At the r²SCAN+U+rVV10 level, NiMo2O7 (P-1, triclinic) shows a largest local moment of 1.68 μ_B, a saturation magnetization of 0.00 T and an energy advantage of parallel spin alignment over the best alternative arrangement of -8 meV per magnetic atom.
At the r2SCAN level, VFeRuAl (P4/nmm, tetragonal) (remark: the magnetic order is undecided) shows a largest local moment of 2.64 μ_B, a saturation magnetization of 0.00 T, a magnitude of the spin polarization at the Fermi level of 0.00 % and an energy advantage of parallel spin alignment over the best alternative arrangement of -1 meV per magnetic atom.
According to r2SCAN, GdPaO4 (I41/amd, tetragonal) has a largest local moment of 6.88 μ_B, a saturation magnetization of 0.00 T and an energy advantage of parallel spin alignment over the best alternative arrangement of -1 meV per magnetic atom.
According to r2SCAN, ZrCo4Cd (F-43m, cubic) has a largest local moment of 1.75 μ_B, a saturation magnetization of 0.83 T, a magnitude of the spin polarization at the Fermi level of 67 % and an energy advantage of parallel spin alignment over the best alternative arrangement of 44.7 meV per magnetic atom.
At the r²SCAN+rVV10 level, Pb7GdTh8Cl48 (P-3) (remark: the magnetic order is undecided) shows a largest local moment of 6.69 μ_B, a saturation magnetization of 0.04 T, a magnitude of the spin polarization at the Fermi level of 30 % and an energy advantage of parallel spin alignment over the best alternative arrangement of 3 meV per magnetic atom.
According to r²SCAN+U, Co2Ti3O8 (R-3m, rhombohedral) has a largest local moment of 2.49 μ_B, a saturation magnetization of 0.00 T and an energy advantage of parallel spin alignment over the best alternative arrangement of -6 meV per magnetic atom.
At the r2SCAN level, Cs2NaGdHF5 (P3m1, trigonal) (remark: the magnetic order is undecided) shows a largest local moment of 6.83 μ_B, a saturation magnetization of 0.43 T and an energy advantage of parallel spin alignment over the best alternative arrangement of 0.0 meV per magnetic atom.
According to r2SCAN, Mg8TiHg7 (R3m) (remark: the magnetic order is undecided) has a largest local moment of 1.13 μ_B, a saturation magnetization of 0.00 T, a magnitude of the spin polarization at the Fermi level of 0.00 % and an energy advantage of parallel spin alignment over the best alternative arrangement of 0.0 meV per magnetic atom.
At the r2SCAN level, Zr3MoSi4O16 (Pmm2) (remark: the magnetic order is undecided) shows a largest local moment of 1.20 μ_B, a saturation magnetization of 0.09 T and an energy advantage of parallel spin alignment over the best alternative arrangement of -4 meV per magnetic atom.
At the r2SCAN level, YIr2O6 (P-31m) shows a largest local moment of 0.63 μ_B, a saturation magnetization of 0.00 T and an energy advantage of parallel spin alignment over the best alternative arrangement of -9 meV per magnetic atom.
According to r2SCAN, VCoAs (Pnma, orthorhombic) has a largest local moment of 1.70 μ_B and a saturation magnetization of 0.00 T.
According to HSEsol, Li17MnTiTa17O36 (Cm, monoclinic) (remark: the magnetic order is undecided) has a largest local moment of 4.11 μ_B and a saturation magnetization of 0.09 T.
When NdMo2Fe10 (ThMn12 type, I4/mmm) is measured, the saturation moment per atom is 1.26 μB (4.2 K). At the r2SCAN level, NdMo2Fe10 (Immm, orthorhombic) (remark: 4f moments left out) shows a largest local moment of 2.96 μ_B, a saturation magnetization of 1.50 T, a magnitude of the spin polarization at the Fermi level of 28 % and an energy advantage of parallel spin alignment over the best alternative arrangement of 110 meV per magnetic atom.
According to r2SCAN, K4IrO5 (I4, tetragonal) has a largest local moment of 1.02 μ_B, a saturation magnetization of 0.00 T and an energy advantage of parallel spin alignment over the best alternative arrangement of -9 meV per magnetic atom.
When Ca4IrO6 (R-3c) is measured, the ordered moment is 0.42 μB (for Ir, taking the moments' arrangement from a calculation, at 4 K, by neutron diffraction, on a powder). At the r2SCAN level, Ca4IrO6 (R-3c, rhombohedral) (remark: the magnetic order is undecided) shows a largest local moment of 0.46 μ_B, a saturation magnetization of 0.08 T, a magnitude of the spin polarization at the Fermi level of 100 % and an energy advantage of parallel spin alignment over the best alternative arrangement of 3 meV per magnetic atom.
According to r2SCAN, InV2O5 (Cmcm, orthorhombic) (remark: the magnetic order is undecided) has a largest local moment of 1.14 μ_B, a saturation magnetization of 0.36 T, a magnitude of the spin polarization at the Fermi level of 100 % and an energy advantage of parallel spin alignment over the best alternative arrangement of 3 meV per magnetic atom.
At the r2SCAN level, CaY4N4 (P2/m, monoclinic) (remark: the magnetic order is undecided) shows a largest local moment of 0.05 μ_B, a saturation magnetization of 0.04 T and a magnitude of the spin polarization at the Fermi level of 42 %.
At the r²SCAN+rVV10 level, TiVO4 (P21/m, monoclinic) (remark: the magnetic order is undecided) shows a largest local moment of 0.77 μ_B, a saturation magnetization of 0.18 T and an energy advantage of parallel spin alignment over the best alternative arrangement of 0.0 meV per magnetic atom.
At the r2SCAN level, Ti4NiCd2 (I4/mmm, tetragonal) (remark: the magnetic order is undecided) shows a largest local moment of 0.31 μ_B, a saturation magnetization of 0.00 T, a magnitude of the spin polarization at the Fermi level of 0.00 % and an energy advantage of parallel spin alignment over the best alternative arrangement of -4 meV per magnetic atom.
At the r2SCAN level, Chevrel-phase NiMo6Te8 (P-1, triclinic) shows a largest local moment of 0.87 μ_B, a saturation magnetization of 0.00 T and a magnitude of the spin polarization at the Fermi level of 0.00 %.
According to r2SCAN, hexagonal Gd2O3 (P-3m1, trigonal) has a largest local moment of 6.84 μ_B, a saturation magnetization of 0.00 T and an energy advantage of parallel spin alignment over the best alternative arrangement of -5 meV per magnetic atom.
According to r²SCAN+rVV10, Gd3Al4Si2O4N7 (P4bm, tetragonal) (remark: the magnetic order is undecided) has a largest local moment of 6.92 μ_B, a saturation magnetization of 0.00 T and an energy advantage of parallel spin alignment over the best alternative arrangement of -1 meV per magnetic atom.
According to r²SCAN+U, MoO(AsO4) (Cc, monoclinic) has a largest local moment of 0.43 μ_B, a saturation magnetization of 0.00 T and an energy advantage of parallel spin alignment over the best alternative arrangement of -7 meV per magnetic atom.
At the r²SCAN+U+rVV10 level, Ni3Mo4O15 (P-1, triclinic) shows a largest local moment of 1.68 μ_B, a saturation magnetization of 0.00 T and an energy advantage of parallel spin alignment over the best alternative arrangement of -7 meV per magnetic atom.
At the r²SCAN+rVV10 level, Ba2CeN2 (C2/m) shows a largest local moment of 0.57 μ_B and an energy advantage of parallel spin alignment over the best alternative arrangement of -19 meV per magnetic atom.
According to r2SCAN, LaPd3Si2 (Imma, orthorhombic) has a largest local moment of 0.10 μ_B, a saturation magnetization of 0.03 T, a magnitude of the spin polarization at the Fermi level of 1 % and an energy advantage of parallel spin alignment over the best alternative arrangement of 10 meV per magnetic atom.
According to r2SCAN, Co7Ir3 (Amm2) has a largest local moment of 2.09 μ_B, a saturation magnetization of 1.45 T, a magnitude of the spin polarization at the Fermi level of 50 % and an energy advantage of parallel spin alignment over the best alternative arrangement of 12 meV per magnetic atom.
In experiments on CrGeTe3 (R-3), the ordered moment is 3 μB (layered van der Waals crystal, ferromagnetic, single crystal, for Cr, 10 K, magnetization) and the net moment is 0.6 μB/atom (roughly, at 2 K, by SQUID magnetometry, on a single crystal). At the r²SCAN+rVV10 level, CrGeTe3 (R-3, rhombohedral) shows a largest local moment of 3.20 μ_B, a saturation magnetization of 0.25 T and an energy advantage of parallel spin alignment over the best alternative arrangement of 2 meV per magnetic atom.
According to r2SCAN, CsZnAmS3 (Cmcm, orthorhombic) (remark: the magnetic order is undecided) has a largest local moment of 5.87 μ_B, a saturation magnetization of 0.41 T and an energy advantage of parallel spin alignment over the best alternative arrangement of 0.0 meV per magnetic atom.
According to r2SCAN, A15 Ta3Au (remark: the magnetic order is undecided) has a largest local moment of 0.07 μ_B, a saturation magnetization of 0.07 T, a magnitude of the spin polarization at the Fermi level of 1 % and an energy advantage of parallel spin alignment over the best alternative arrangement of 0.9 meV per magnetic atom.
At the r2SCAN level, La9O9(O3)(O2)4 (Cm, monoclinic) shows a largest local moment of 0.31 μ_B, a saturation magnetization of 0.00 T and an energy advantage of parallel spin alignment over the best alternative arrangement of -2 meV per magnetic atom.
According to r²SCAN+D4, NiTeSe (Pmn21) has a largest local moment of 0.98 μ_B, a saturation magnetization of 0.00 T, a magnitude of the spin polarization at the Fermi level of 0.00 % and an energy advantage of parallel spin alignment over the best alternative arrangement of -51 meV per magnetic atom.